Task: estimate the GW (G₀W₀@PBE) result for Rb2ClBr (space group P4/mmm) ((001) in-plane biaxial strain of +3%).
Answer: calculated bandgap 6.36 eV

Q: What does PBEsol give for GaAl7N8 (gallium aluminum nitride) (space group P3m1) ((0001) in-plane biaxial strain of -2.25%)?
A: The calculated bandgap is 3.43 eV.

Task: estimate the mBJ result for PbWO5 (lead tungsten oxide) (space group Pm).
Answer: calculated bandgap 1.46 eV

Task: estimate the PBEsol result for GeSi2N4 (space group P21/m).
Answer: calculated bandgap 3.65 eV

Q: What does PBE give for SrCaPbFeO6 (space group F-43m)?
A: The calculated bandgap is 0.00 eV.

Q: What does optB88-vdW give for WMo2ReS8 (tungsten molybdenum rhenium sulfide) (space group Cm) (-1.5% uniaxial deformation along [010])?
A: The calculated bandgap is 0.00 eV.

Task: estimate the PBE result for CuO (copper oxide) (space group Cmc21).
Answer: calculated bandgap 0.00 eV

Q: What does PBEsol give for HgZn3Te4 (mercury zinc telluride) (space group P3m1) ((11-20) in-plane biaxial strain of +3%)?
A: The calculated bandgap is 0.00 eV.

Q: What does PBE+D3(BJ) give for In2GaAlN4 (space group I-4) (+1.5% shear strain between [100] and [001])?
A: The calculated bandgap is 0.93 eV.

Q: What does HSE06@PBE give for Li2ZrN2 (lithium zirconium nitride) (space group P-3m1) (uniaxial strain ∥ [11-20]: +3%, transverse dimensions constant)?
A: The calculated bandgap is 2.94 eV.

Task: estimate the HSE06@PBE result for a two-dimensional structure of As2S3 (in-plane uniaxial ε = +2%, ⊥ shortest lattice translation, other dimensions kept constant).
Answer: calculated bandgap 3.23 eV

Task: estimate the r2SCAN result for a two-dimensional structure of MoWS4 (molybdenum tungsten sulfide).
Answer: calculated bandgap 1.76 eV

Q: What does PBE give for Al5PAs3Sb (space group Imm2) ((001) in-plane biaxial strain of +2.4%)?
A: The calculated bandgap is 1.09 eV.

Task: estimate the HSE06@PBE result for CsAuBr2Cl (space group Cm) ((100) in-plane biaxial strain of -2%) (remark: doubtful: the step to a band edge, which was taken from another method's bands, may not hold here).
Answer: calculated bandgap 0.33 eV

Task: estimate the r2SCAN+rVV10 result for Pb2ZrNbO6 (lead zirconium niobium oxide) (space group P4mm) (biaxially strained by +2.4% in the (001) plane, cell otherwise fixed).
Answer: calculated bandgap 0.00 eV

Experimentally, unstrained SiC (2H, P63mc) has a band gap of 3.3 eV (indirect).
Q: What does HSE06 give for 2H-SiC (space group P63mc) ((0001) in-plane biaxial strain of +1%)?
A: The calculated bandgap is 3.43 eV.

Q: What does GW (G₀W₀@PBEsol) give for Al4PAs3 (space group Amm2)?
A: The calculated bandgap is 1.90 eV.

In experiments on ZrO2 (Fm-3m), the band gap is 5.7 eV (cubic).
Q: What does PBE0 give for cubic ZrO2 (space group Fm-3m)?
A: The calculated bandgap is 5.74 eV.

Q: What does HSE06 give for In5Ga3Te8 (indium gallium telluride) (space group C2) (remark: doubtful: the cell may not be fully relaxed)?
A: The calculated bandgap is 0.65 eV.

Task: estimate the PBE result for NiMn2SnO6 (nickel manganese tin oxide) (space group R3) ((0001) in-plane biaxial strain of +3%) (remark: doubtful: the gap is so narrow that the bands may be crossed or inverted).
Answer: calculated bandgap 0.08 eV

Q: What does PBE give for Pb4AsTe2Br (space group P1) (P1 order)?
A: The calculated bandgap is 0.26 eV.

Task: estimate the optB88-vdW result for La2YTi3O9 (lanthanum yttrium titanium oxide) (space group P4/mmm).
Answer: calculated bandgap 0.00 eV

Task: estimate the r2SCAN result for ZrTiS4 (zirconium titanium sulfide) (space group P-3m1) ((0001) in-plane biaxial strain of +2.4%).
Answer: calculated bandgap 0.39 eV

In experiments on CsCu2Cl3 (Cmcm), the optical gap is 4.33 eV (film, 90 K, optical absorption).
Task: estimate the HSE06 result for CsCu2Cl3 (cesium copper chloride) (space group Cmcm).
Answer: calculated bandgap 3.79 eV

Task: estimate the PBEsol0 result for GaTaCl8 (gallium tantalum chloride) (space group P2) (cell parameters taken from InTaCl8).
Answer: calculated bandgap 4.66 eV

Experimentally, GeS (orthorhombic layered alpha-GeS, Pnma) at ambient pressure has a band gap of 1.69 eV (0 K, optical absorption).
Q: What does r2SCAN give for GeS (space group F-43m) (under 2 GPa)?
A: The calculated bandgap is 0.00 eV.

Q: What does HSE03 give for CuAlSSe (space group Pmm2)?
A: The calculated bandgap is 2.04 eV.

Q: What does PBE give for the Mn-Ni-Zn compound Mn2NiZn (space group P4/mmm)?
A: The calculated bandgap is 0.00 eV.

Q: What does PBEsol give for Mg3ZnO4 (magnesium zinc oxide) (space group Pm-3m)?
A: The calculated bandgap is 2.07 eV.

Task: estimate the WC result for MgZn7O8 (space group Pm).
Answer: calculated bandgap 1.06 eV

Q: What does PBE+D3(BJ) give for Hf3ZrSe8 (hafnium zirconium selenide) (space group P2/m) (biaxially strained by +1.5% in the (100) plane, cell otherwise fixed)?
A: The calculated bandgap is 0.28 eV.

Q: What does TPSS give for HfZrGe2O8 (space group P2)?
A: The calculated bandgap is 3.30 eV.